{"formula": "CrF2", "sg": "P42/mnm", "xc": "hybrid DFT (HSE06)", "computed least direct gap [eV]": 3.43}
{"formula": "Ga4Te5", "sg": "R32", "xc": "hybrid DFT (HSE06)", "computed least direct gap [eV]": 1.05}
{"formula": "BClMg2N2", "sg": "P63/mmc", "lab value": "BClMg2N2 (orthorhombic): density = 2.385 g/cm³ (powder, X-ray density)", "xc": "hybrid DFT (HSE06)", "computed least direct gap [eV]": 4.36, "density [g/cm³]": 2.53, "energy above competing phases [meV/atom]": 32}
{"formula": "O6PbTeTh", "sg": "P212121", "xc": "hybrid DFT (HSE06)", "computed least direct gap [eV]": 4.30}
{"formula": "beta-H3KSi", "sg": "Pnma", "xc": "hybrid DFT (HSE06)", "computed least direct gap [eV]": 3.23}
{"formula": "InGaS2", "sg": "Pnma", "xc": "hybrid DFT (HSE06)", "computed least direct gap [eV]": 2.62}
{"formula": "Rb2PdTe", "sg": "Cmcm", "xc": "hybrid DFT (HSE06)", "computed least direct gap [eV]": 1.80, "computed band gap with spin-orbit coupling [eV]": 1.66}
{"formula": "AgAl2HgSbTe3", "sg": "Pmm2", "xc": "hybrid DFT (HSE06)", "computed least direct gap [eV]": 0.71}
{"formula": "HfOS", "sg": "P213", "xc": "hybrid DFT (HSE06)", "computed least direct gap [eV]": 4.78, "density [g/cm³]": 8.22, "energy above competing phases [meV/atom]": 2}
{"formula": "CuBS2", "sg": "Pna21", "lab value": "CuBS2 (I-42d): optical gap = 3.61 eV (at an unstated temperature, by diffuse reflectance, on a powder)", "xc": "hybrid DFT (HSE06)", "computed least direct gap [eV]": 3.52, "density [g/cm³]": 4.04}
{"formula": "24R-SiC", "sg": "R3m", "lab value": "SiC (3C, F-43m): smallest direct gap = 6.0 eV (298 K); SiC (alpha, P63mc): density = 3.15 g/cm³ (single crystal, whisker, from specific gravity)", "xc": "hybrid DFT (HSE06)", "computed least direct gap [eV]": 3.81, "density [g/cm³]": 3.24, "energy above competing phases [meV/atom]": -276}
{"formula": "Ca2HfO4", "sg": "Pbam", "xc": "hybrid DFT (HSE06)", "computed least direct gap [eV]": 5.47}
{"formula": "Ag3Sn2Si3P6", "sg": "I-43m", "xc": "HSEsol", "computed least direct gap [eV]": 0.43, "computed band gap with spin-orbit coupling [eV]": 0.38, "density [g/cm³]": 5.05, "energy above competing phases [meV/atom]": -37}
{"formula": "AgInTe4Zn2", "sg": "I-4", "xc": "hybrid DFT (HSE06)", "computed least direct gap [eV]": 1.34}
{"formula": "9R-Si", "sg": "R-3m", "lab value": "Si (Fd-3m): smallest direct gap = 3.4 eV (298 K, at Γ)", "xc": "hybrid DFT (HSE06)", "computed least direct gap [eV]": 2.05}
{"formula": "rocksalt NY", "sg": "Fm-3m", "lab value": "smallest direct gap = 1.45 eV (powder, optical absorption edge), band gap = 1.5 eV, density = 5.89 g/cm³ (X-ray density)", "xc": "hybrid DFT (HSE06)", "computed least direct gap [eV]": 1.54, "computed band gap with spin-orbit coupling [eV]": 1.06, "density [g/cm³]": 5.87, "energy above competing phases [meV/atom]": -306}